Computed values

| compound | space group | case | expt. | functional | remark | result |
|---|---|---|---|---|---|---|
| C<sub>2</sub>GaInY<sub>6</sub> | Fm-3m | - | - | rev-vdW-DF2 | - | volume 23.2 Å³ per atom |
| hcp Cu | - | +3% uniaxial strain parallel to [11-20] | - | PBE | - | density of states within about 0.2 eV of the Fermi level 0.331 states/eV per atom; mean Fermi velocity 9.639 10⁵ m/s; energy relative to the unstrained cell 3.671 meV/atom; uniaxial stress, positive in tension 3.361 GPa |
| Ca<sub>2</sub>Na<sub>2</sub>O<sub>10</sub>V<sub>3</sub> | I4/mmm | - | - | r²SCAN | - | largest spin moment on one atom 0.250 μB |
| La5YO9 | R3 | +1.2% biaxial strain in the (0001) plane | - | PBE | - | mean electron mass 1.31 electron masses |
| ordered Si<sub>0.5</sub>Sn<sub>0.5</sub> | Cm | - | - | HSE06 | - | calculated band gap 0.49 eV |
| ordered WSe<sub>0.25</sub>S<sub>1.75</sub> | Cm | ε<sub>biax</sub> = -3% in the (100) plane, all other strains zero | - | r²SCAN+rVV10 | doubtful | mean electron mass 0.44 electron masses |
| Ga5P4As | R3m | - | - | SevenNet-l3i5 (machine-learned potential) | - | lowest optical phonon at the zone centre (negative if imaginary) 48.45 cm⁻¹ |
| Sc2Ge2Te5 | P-3m1 | -2% biaxial strain in the (0001) plane | - | r²SCAN+rVV10 | - | mean electron mass 0.57 electron masses |
| CuP2 | P21/c | - | CuP2 (monoclinic, P21/c): electronic permittivity = 10.5 (film, 300 K, spectroscopic ellipsometry) | PBEsol | doubtful | mean electronic relative permittivity 17.39; long-wavelength refractive index (mean over directions) 4.170 |
| FeNiB2 | Pmc21 | -1.6% uniaxial strain along [010] | - | PBEsol | - | lattice constant a 3.054 Å; lattice constant b 3.839 Å; lattice constant c 5.209 Å; density 7.404 g/cm³; mean distance to the nearest neighbour 1.939 Å; shortest distance from B to its first shell of neighbours 1.835 Å |
| Br<sub>2</sub>Cl<sub>2</sub>CoMn | C2/m | - | - | rVV10 | not the ground state | mean distance from the Co site to its 6 nearest neighbours 2.535 Å |
| WC-type MoP | - | - | a = 3.23, c = 3.2 Å (WC type), density = 7.34 g/cm³ (hexagonal, 298 K) | LDA | - | lattice constant a 3.198 Å; lattice constant c 3.161 Å; density 7.528 g/cm³; mean distance to the nearest neighbour 2.430 Å; shortest distance from P to its first shell of neighbours 2.430 Å; longest distance from P to its first shell of neighbours 2.430 Å |
| ZrVS2Se2 | Pm | -1% uniaxial strain along [001] | - | PBE+D3(BJ) | - | net moment 0.18 μB per atom |
| Al<sub>3</sub>Sc<sub>2</sub>Ta<sub>2</sub> | P6/mmm | +1% biaxial strain parallel to (0001) | - | PBEsol | - | strain normal to the (0001) plane -0.408 % |
| HfZrTaO6 | P-3m1 | P-3m1 order with 0% unlike pairs | - | PBE | - | energy of formation -3.06 eV per atom |
| AlAuCa<sub>2</sub>O<sub>4</sub> | P4/mmm | - | - | RPBE | - | density of states within about 0.2 eV of the Fermi level 0.189 states/eV per atom |
| NbSSe | P-3m1 | - | - | PBE+D3(BJ) | - | density of states within about 0.2 eV of the Fermi level 0.884 states/eV per atom; elastic constant C11 163.4 GPa; elastic constant C12 55.00 GPa; elastic constant C13 16.25 GPa; elastic constant C33 58.58 GPa; elastic constant C44 -8.90 GPa |
| LiAg2 | P-62m | - | - | LDA | doubtful: the k-mesh, or the interpolation on it, may be too coarse | density of states within about 0.2 eV of the Fermi level 0.248 states/eV per atom |
| ordered AlP<sub>0.6</sub>As<sub>0.4</sub> | Cm | - | - | PET-OMat-S (machine-learned potential) | - | lowest optical phonon at the zone centre (negative if imaginary) 84.16 cm⁻¹ |
| LaYTi2O6 | I-42m | - | - | PBEsol | - | density 6.030 g/cm³; mean distance to the nearest neighbour 2.068 Å; lattice constant a 5.406 Å; lattice constant c 7.907 Å; mean distance from the Ti site to its 6 nearest neighbours 1.978 Å |
| sinoite (N<sub>2</sub>OSi<sub>2</sub>) | - | - | volume = 11.76 Å³/atom (diffraction) | PET-OMat-S+D3(BJ) (machine-learned potential) | - | volume 11.9 Å³ per atom |
| Mg<sub>2</sub>N<sub>4</sub>SiSn | I-4 | - | - | PET-OMat-S+D3(BJ) (machine-learned potential) | without LO-TO splitting | top optical phonon 769 cm⁻¹ |
| ordered Hf<sub>0.5</sub>Zr<sub>0.5</sub>O<sub>2</sub> | Pc | external pressure of 16 GPa | - | PBEsol | - | volume 10.4 Å³ per atom |
| Cd<sub>3</sub>Hg<sub>3</sub>Se<sub>2</sub>Te<sub>4</sub> | P3m1 | - | - | PBEsol | - | lowest optical phonon at the zone centre (negative if imaginary) 15.45 cm⁻¹ |
| TaTi4C5 | R-3m | -1.5% biaxial strain in the (0001) plane | - | PBEsol | - | density of states within about 0.2 eV of the Fermi level 0.223 states/eV per atom; energy relative to the unstrained cell 8.954 meV/atom; mean in-plane stress, positive in tension -9.515 GPa |
| ordered Al<sub>0.5</sub>Ga<sub>0.5</sub>As | Cm | - | - | MACE-MPA-0 (machine-learned potential) | - | energy of formation -0.42 eV per atom |
| O<sub>4</sub>SiV | I4<sub>1</sub>md | - | - | r²SCAN | - | net moment 0.17 μB per atom |
| GeS<sub>2</sub>Se<sub>2</sub>Sn | Pm | +2.4% uniaxial strain parallel to [001] | - | B3LYP | - | calculated smallest direct gap 1.540 eV |
| BiMn<sub>2</sub>O<sub>7</sub>V | Cm | -1% biaxial strain parallel to (001) | - | PBE+U | - | largest spin moment on one atom 3.840 μB |
| Si<sub>4</sub>TaV | P2 | - | - | r²SCAN | - | energy of formation -0.44 eV per atom |
| HfSi2N4 | I-42d | - | - | PBE | - | energy of formation -1.09 eV per atom |
| CsCrSe2O6 | P63mc | - | - | r²SCAN | - | net moment 0.30 μB per atom |